Within DFT-r2SCAN, IrNiCuAl3 (space group P4mm) is found to have a volume of 12.7 Å³ per atom.
ScZrCu4Ga2 (space group P-6m2) was studied in DFT-r2SCAN, where its volume equals 15.1 Å³ per atom.
Within DFT-r2SCAN, Mg4Zn4S7Se (space group P3m1) is found to have a volume of 21.5 Å³ per atom.
AgNaSn2Br6 (space group R3) was studied in SevenNet-0 (machine-learned potential), where its volume equals 34.3 Å³ per atom.
Pb5Se3Te2 (space group Immm) was studied in SCAN+rVV10, where its volume equals 30.8 Å³ per atom.
TaNbPt2Pd8 (space group C2/m) (uniaxial strain ε = +1.5% along [100]) was studied in DFT-PBEsol, where its volume equals 15.0 Å³ per atom.
Within DFT-r2SCAN, MgZnS2 (space group I-42d) is found to have a volume of 21.0 Å³ per atom.
AgCuCdSnTe4 (space group I-4) was studied in DFT-PBEsol, where its volume equals 31.1 Å³ per atom.
Zr2MoRh (space group P4/mmm) was studied in SevenNet-l3i5 (machine-learned potential), where its volume equals 18.6 Å³ per atom.
Within PET-OMAD-S (machine-learned potential), Ta4Au (space group Fmmm) (-3% biaxial strain in the (010) plane) is found to have a volume of 17.1 Å³ per atom.
Within PET-OMat-S (machine-learned potential), Mn2CoNi (space group I-4m2) is found to have a volume of 11.2 Å³ per atom.
Within DFT-r2SCAN, Sb2Al3N5 (space group I-4m2) (under 3 GPa pressure) is found to have a volume of 12.7 Å³ per atom.
Within DFT-r2SCAN, Ga4AlSb5 (space group I-4) is found to have a volume of 29.0 Å³ per atom.
SnGe (space group P-6m2) (uniaxial strain ε = -1.5% along [0001]) was studied in DFT-PBEsol, where its volume equals 28.3 Å³ per atom.
KScSe2 (space group R-3m) was studied in DFT-r2SCAN, where its volume equals 26.1 Å³ per atom.
Within DFT-r2SCAN, PdZn2 (space group Fm-3m) is found to have a volume of 16.9 Å³ per atom.
Within r²SCAN+D3(BJ), InGaSSe (space group R3m) (-3% isotropic strain within the (0001) plane) is found to have a volume of 24.2 Å³ per atom.
Ba2AuCu (space group Fm-3m) was studied in SevenNet-l3i5 (machine-learned potential), where its volume equals 33.3 Å³ per atom.
Within PET-OMat-S (machine-learned potential), Sr2Ni2Ru2Si3Ge (space group C2) (-0.75% isotropic strain within the (001) plane) is found to have a volume of 17.7 Å³ per atom.
Within DFT-PBEsol, CsMgN3O6 (space group R3) is found to have a volume of 13.4 Å³ per atom.
Mg2PdO4 (space group Cmmm) was studied in DFT-r2SCAN, where its volume equals 10.8 Å³ per atom.
Within PET-MAD-S 1.6 (machine-learned potential), GeSi3 (space group P3m1) (at 2 GPa) is found to have a volume of 20.3 Å³ per atom.
Within rVV10, NbW3S8 (space group C2/m) is found to have a volume of 18.9 Å³ per atom.
Experimentally, unstrained NbS (P63/mmc) has a volume of 15.42 Å³/atom (diffraction). Within HISS, NiAs-type NbS (space group P63/mmc) (+1.5% biaxial strain in the (10-10) plane) is found to have a volume of 15.4 Å³ per atom.